formula  symmetry  method  result  experimental value
AlVMoO$_{7}$  No. 62  r2SCAN shifted to the HSE06 gap  refractive index at long wavelengths 1.95; electronic permittivity 3.80; refractive index at 589 nm 2.00; birefringence at long wavelengths 0.057; birefringence at 589 nm 0.073; Abbe number 25  -
SnS  No. 129  r2SCAN+rVV10 shifted to the HSE06 gap  refractive index at long wavelengths 3.59; electronic permittivity 12.9; refractive index at 589 nm 4.59; birefringence at long wavelengths 0.502; birefringence at 589 nm 1.417; onset of direct absorption at 1 per μm 1.12 eV  SnS (Pnma): electronic permittivity 14 (single crystal, along c, 300 K, oscillator fit to polarised far-infrared reflectivity); SnS (orthorhombic): refractive index 3.6 (single crystal, infrared, extrapolated to zero wavelength, excluding lattice and free-carrier parts, infrared reflection)
MgFeF$_{4}$  No. 2  r2SCAN+U shifted to the HSE06 gap  refractive index at long wavelengths 1.47; electronic permittivity 2.17; refractive index at 589 nm 1.48; birefringence at long wavelengths 0.019; birefringence at 589 nm 0.020; Abbe number 76  -
RbKTl$_{2}$Br$_{4}$  No. 10  r2SCAN+rVV10 shifted to the HSE06 gap  refractive index at long wavelengths 1.87; electronic permittivity 3.50; refractive index at 589 nm 1.93; birefringence at long wavelengths 0.001; birefringence at 589 nm 0.001; Abbe number 22  -
Na$_{6}$HgBr$_{6}$Cl$_{2}$  No. 225  r2SCAN+rVV10 shifted to the HSE06 gap  refractive index at long wavelengths 1.78; electronic permittivity 3.16; refractive index at 589 nm 1.82; Abbe number 22; onset of direct absorption at 1 per μm 3.70 eV; calculated onset above band gap 0.62 eV  -
Rb$_{2}$Na$_{2}$TeS  No. 99  r2SCAN+rVV10 shifted to the HSE06 gap  refractive index at long wavelengths 1.96; electronic permittivity 3.83; refractive index at 589 nm 2.06; birefringence at long wavelengths 0.032; birefringence at 589 nm 0.037; Abbe number 12  -
NaUO2Br2  Amm2  r2SCAN+U shifted to the HSE06 gap  refractive index at long wavelengths 1.82; electronic permittivity 3.30; refractive index at 589 nm 1.86; birefringence at long wavelengths 0.015; birefringence at 589 nm 0.011; Abbe number 29  -
VOF2  P1  r2SCAN+U shifted to the HSE06 gap  refractive index at long wavelengths 1.85; electronic permittivity 3.43; refractive index at 589 nm 1.92; birefringence at long wavelengths 0.457; birefringence at 589 nm 0.515; Abbe number 16  -